Calculated properties

Experiment gives GaN (P63mc) a band gap of 3.39 eV (wurtzite, 298 K). At the GAM level, wurtzite GaN in P63mc shows a calculated maximum bandgap in the neighbourhood of the Fermi energy of 1.745 eV and a calculated HOMO-LUMO energy gap ΔE<sub>HL</sub> of 1.745 eV. At the r2SCAN+D3(BJ)-ATM level, CaLa<sub>2</sub>HfO<sub>6</sub> in P2<sub>1</sub>/c shows a calculated maximum bandgap in the neighbourhood of the Fermi energy of 4.973 eV and a calculated HOMO-LUMO energy gap ΔE<sub>HL</sub> of 4.973 eV. According to HSE06 hybrid DFT, a platinum dopant on a nickel site (PtNi) (site 1 of 2) in Mg<sub>2</sub>Ni<sub>3</sub>O<sub>8</sub> in C2/m (1 in 6) has a calculated maximum bandgap in the neighbourhood of the Fermi energy of 2.556 eV and a calculated HOMO-LUMO energy gap ΔE<sub>HL</sub> of 2.556 eV. According to HSE06 hybrid DFT, neutral antisite lead on the tellurium sublattice (PbTe) (site 1 of 7) in Pb<sub>4</sub>Sn<sub>4</sub>SeTe<sub>7</sub> in Cm (48-atom cell) (remark: doubtful: the cells may differ in a second way, such as a distortion that only some of them made, so their differences needn't come from the stated change) has a calculated maximum bandgap in the neighbourhood of the Fermi energy of 0.328 eV and a calculated HOMO-LUMO energy gap ΔE<sub>HL</sub> of 0.031 eV. At the r2SCAN meta-GGA level, a neutral Cu-on-Te antisite (3-fold site) in SrScCuTe3 in Cmcm (36-atom cell) shows a calculated maximum bandgap in the neighbourhood of the Fermi energy of 0.871 eV and a calculated HOMO-LUMO energy gap ΔE<sub>HL</sub> of 0.000 eV. According to HSE06 hybrid DFT, La<sub>2</sub>FeAlO<sub>6</sub> in R-3 (remark: not the ground state) has a calculated maximum bandgap in the neighbourhood of the Fermi energy of 3.696 eV, a calculated HOMO-LUMO energy gap ΔE<sub>HL</sub> of 3.696 eV and a maximum local spin moment of 4.159 μB. According to HSE06 hybrid DFT, arsenic substituting for antimony (site 3 of 5) in Al₃GaInSb₅ in R3m, no. 160 (1-in-20 replacement) has a calculated maximum bandgap in the neighbourhood of the Fermi energy of 0.795 eV and a calculated HOMO-LUMO energy gap ΔE<sub>HL</sub> of 0.795 eV. At the HSE06 hybrid DFT level, neutral antisite zirconium on the germanium sublattice (ZrGe) in ZrGe<sub>2</sub>Si<sub>3</sub>N<sub>8</sub> in Imm2 (28-atom cell) shows a calculated maximum bandgap in the neighbourhood of the Fermi energy of 3.150 eV and a calculated HOMO-LUMO energy gap ΔE<sub>HL</sub> of 3.150 eV. According to DD-r2SCANH, a ruthenium dopant on a silicon site (RuSi) in β-YDS in C2/m (16.7% Ru) has a calculated maximum bandgap in the neighbourhood of the Fermi energy of 4.978 eV and a calculated HOMO-LUMO energy gap ΔE<sub>HL</sub> of 4.978 eV. At the DFT (PBEsol) level, a neutral cesium-site vacancy (VCs) (site 1 of 3) in Cs<sub>4</sub>H<sub>3</sub>Br in Pmmm (32-atom cell) shows a calculated maximum bandgap in the neighbourhood of the Fermi energy of 2.576 eV and a calculated HOMO-LUMO energy gap ΔE<sub>HL</sub> of 0.000 eV. According to B1WC, In<sub>7</sub>GaSe<sub>8</sub> in P3m1 has a calculated maximum bandgap in the neighbourhood of the Fermi energy of 1.018 eV and a calculated HOMO-LUMO energy gap ΔE<sub>HL</sub> of 1.018 eV. In experiments on undoped WO3 (monoclinic, P21/c), the band gap is 2.8 eV. At the r2SCAN meta-GGA level, a bismuth dopant on a tungsten site (BiW) in α-tungstic oxide in P4/nmm (25% Bi) (remark: doubtful) shows a calculated maximum bandgap in the neighbourhood of the Fermi energy of 1.327 eV. According to HISS, a gallium dopant on an indium site (GaIn) in NaMg<sub>2</sub>InSe<sub>4</sub> in I-42m (1 in 5) has a calculated maximum bandgap in the neighbourhood of the Fermi energy of 3.445 eV and a calculated HOMO-LUMO energy gap ΔE<sub>HL</sub> of 3.445 eV. According to HSE06 hybrid DFT, Zn substituting for Ga (site 2 of 2) in GaAlSb2 in R3m (1 in 8) has a calculated maximum bandgap in the neighbourhood of the Fermi energy of 1.044 eV and a calculated HOMO-LUMO energy gap ΔE<sub>HL</sub> of 0.000 eV. According to CAM-B3LYP, Nb substituting for V in SrVSi2O7 in P21/m (1 in 4) (remark: doubtful: the run may have ended in a false, metastable or unconverged electronic or spin state) has a calculated maximum bandgap in the neighbourhood of the Fermi energy of 5.594 eV, a calculated HOMO-LUMO energy gap ΔE<sub>HL</sub> of 5.594 eV and a total spin moment m<sub>s</sub> of the cell of 2 μB. According to rSCAN, K substituting for Sr in SrMgH4 in Cmc21 (12.5% K) has a calculated maximum bandgap in the neighbourhood of the Fermi energy of 3.110 eV and a calculated HOMO-LUMO energy gap ΔE<sub>HL</sub> of 0.000 eV. At the HISS level, Zn<sub>3</sub>Al<sub>2</sub>Se<sub>6</sub> in R3 shows a calculated maximum bandgap in the neighbourhood of the Fermi energy of 3.303 eV and a calculated HOMO-LUMO energy gap ΔE<sub>HL</sub> of 3.303 eV. At the HSE06 hybrid DFT level, a gold dopant on a copper site (AuCu) in Ba<sub>2</sub>CuBiO<sub>6</sub> in I4/mmm (1 in 4) shows a calculated maximum bandgap in the neighbourhood of the Fermi energy of 0.204 eV and a calculated HOMO-LUMO energy gap ΔE<sub>HL</sub> of 0.131 eV. At the CAM-B3LYP level, Te on the At site (Te_At) in Fr₂LiYAt₆ in I4/mmm (1-in-18 replacement) (remark: doubtful) shows a calculated maximum bandgap in the neighbourhood of the Fermi energy of 3.337 eV. According to HSE06 hybrid DFT, a selenium dopant on a bromine site (SeBr) in Cs<sub>2</sub>TlTiBr<sub>6</sub> in I4/mmm (1 in 18) (remark: doubtful) has a calculated maximum bandgap in the neighbourhood of the Fermi energy of 2.331 eV. At the DSH level, double perovskite Ba₂MgUO₆ shows a calculated maximum bandgap in the neighbourhood of the Fermi energy of 5.468 eV and a calculated HOMO-LUMO energy gap ΔE<sub>HL</sub> of 5.468 eV. According to HSE06 hybrid DFT, a nitrogen dopant on an oxygen site (NO) (site 2 of 4) in monoclinic Ba<sub>2</sub>CoSi<sub>2</sub>O<sub>7</sub> (1 in 28) has a calculated maximum bandgap in the neighbourhood of the Fermi energy of 2.718 eV, a calculated HOMO-LUMO energy gap ΔE<sub>HL</sub> of 2.718 eV, a total spin moment m<sub>s</sub> of the cell of 13 μB and a maximum local spin moment of 2.857 μB. At the r2SCAN+rVV10 level, Pb substituting for In (next to 4 P) in In2Ga2P3As in Cm (1 in 8) (remark: doubtful: the moment doesn't fit the electron count, so bands are partly filled on this k-mesh) shows a calculated maximum bandgap in the neighbourhood of the Fermi energy of 0.206 eV and a calculated HOMO-LUMO energy gap ΔE<sub>HL</sub> of 0.000 eV. In experiments on GeSe2 (P21/c), the band gap is 2.74 eV (at an unstated temperature). According to DD-r2SCANH, GeSe2 in I-42d has a calculated maximum bandgap in the neighbourhood of the Fermi energy of 2.998 eV and a calculated HOMO-LUMO energy gap ΔE<sub>HL</sub> of 2.998 eV. At the r2SCAN meta-GGA level, TiSnS<sub>4</sub> in P222<sub>1</sub> shows a calculated maximum bandgap in the neighbourhood of the Fermi energy of 1.859 eV and a calculated HOMO-LUMO energy gap ΔE<sub>HL</sub> of 1.859 eV. According to r2SCANh, a neutral bromine-site vacancy (VBr) (6-fold site) in Na<sub>3</sub>Tl<sub>2</sub>Br<sub>5</sub> in C2/m (30-atom cell) has a calculated maximum bandgap in the neighbourhood of the Fermi energy of 2.621 eV, a calculated HOMO-LUMO energy gap ΔE<sub>HL</sub> of 0.736 eV, a total spin moment m<sub>s</sub> of the cell of 1 μB and a maximum local spin moment of 0.132 μB. Experiment gives CdZn3Se4 (alloy, F-43m) a band gap of 2.46 eV (film, 15 K, photoluminescence). At the HSE06 hybrid DFT level, Mg substituting for Zn (site 1 of 3) in CdZn3Se4 in Cm (1 in 12) shows a calculated maximum bandgap in the neighbourhood of the Fermi energy of 2.135 eV and a calculated HOMO-LUMO energy gap ΔE<sub>HL</sub> of 2.135 eV. At the HSE06 hybrid DFT level, a neutral tin-site vacancy (VSn) (site 2 of 2) in Sn<sub>3</sub>Si<sub>5</sub> in I-42m (40-atom cell) shows a calculated maximum bandgap in the neighbourhood of the Fermi energy of 0.408 eV and a calculated HOMO-LUMO energy gap ΔE<sub>HL</sub> of 0.000 eV. According to N12, CdZn4SeTe4 in Cm has a calculated maximum bandgap in the neighbourhood of the Fermi energy of 1.004 eV and a calculated HOMO-LUMO energy gap ΔE<sub>HL</sub> of 1.004 eV. According to HISS, a germanium dopant on a carbon site (GeC) (site 4 of 4) in TiSi<sub>6</sub>C<sub>7</sub> in Imm2 (14.3% Ge) has a calculated maximum bandgap in the neighbourhood of the Fermi energy of 0.516 eV and a calculated HOMO-LUMO energy gap ΔE<sub>HL</sub> of 0.516 eV. At the r2SCAN+D3(BJ) level, a neutral Li vacancy in LiCuAl2Se4 in I-4 (64-atom cell) (remark: doubtful: the moment doesn't fit the electron count, so bands are partly filled on this k-mesh) shows a calculated maximum bandgap in the neighbourhood of the Fermi energy of 2.272 eV and a calculated HOMO-LUMO energy gap ΔE<sub>HL</sub> of 0.000 eV. At the HSE06 hybrid DFT level, an indium dopant on a germanium site (InGe) in clinopyroxene CaZnGe<sub>2</sub>O<sub>6</sub> in C2/c (1 in 8) (remark: doubtful: the cell isn't fully relaxed) shows a calculated maximum bandgap in the neighbourhood of the Fermi energy of 2.209 eV, a calculated HOMO-LUMO energy gap ΔE<sub>HL</sub> of 1.940 eV, a total spin moment m<sub>s</sub> of the cell of 1 μB and a maximum local spin moment of 0.831 μB.